First-principles data

Pb₄Ga₄GeS₁₂ (space group No. 114) | r2SCAN+rVV10 | volume 23.4 Å³/atom; vs observed: volume = 23.43 Å³/atom (293 K, diffraction)
MnGa₂Al₆ (space group No. 189), -1% uniaxial strain along [0001] | r2SCAN+rVV10 | volume 15.2 Å³/atom
W₂Co₃PtNi₂ (space group No. 25) | DFT-r2SCAN | volume 12.1 Å³/atom
AcCd₂BiO₆ (space group No. 146), R3 order with 62% unlike pairs | MACE-MPA-0 (machine-learned potential) | volume 15.5 Å³/atom
ordered Mg₀.₂₅Hg₀.₇₅S (space group No. 160), -1% uniaxial strain along [1-100] | TM | volume 24.9 Å³/atom
La₃Cu₂Ge₄ (space group No. 12), -1.2% uniaxial strain along [100] | DFT-r2SCAN | volume 22.3 Å³/atom
ZrTaGaC (space group No. 164), P-3m1 order with 0% unlike pairs | PET-OMat-S (machine-learned potential) | volume 15.6 Å³/atom
C₄H₆Cl₁₀Si₄ (space group No. 2), at 2 GPa | HSE06+D3(BJ) | volume 16.3 Å³/atom; vs observed: C4H6Cl10Si4 (P-1) at ambient pressure: volume = 18.94 Å³/atom (293 K, diffraction)
ordered Hg₀.₂Cd₀.₈S₀.₆Se₀.₄ (space group No. 44) | Stillinger-Weber (force field) | volume 26.0 Å³/atom
Ni8Al2P (space group Immm), +1.2% uniaxial strain along [100] | MACE-MPA-0 (machine-learned potential) | volume 11.7 Å³/atom
CsCaP (space group No. 129) | MACE-MPA-0 (machine-learned potential) | volume 34.0 Å³/atom
Rb₃K₃Cd₆AsP₅ (space group No. 157) | DFT-PBEsol | volume 28.5 Å³/atom
Ta5Nb (space group P-3m1), +0.75% uniaxial strain along [0001] | DFT-PBEsol | volume 17.7 Å³/atom
CuLaOTe (space group No. 129) | DFT-r2SCAN | volume 20.4 Å³/atom
AlB2-type HfB₂ | MACE-MPA-0 (machine-learned potential) | volume 10.0 Å³/atom; vs observed: volume = 9.90 Å³/atom (diffraction)
SbSc₃Se₆ (space group No. 11) | PET-OMat-S+D3(BJ) (machine-learned potential) | volume 23.1 Å³/atom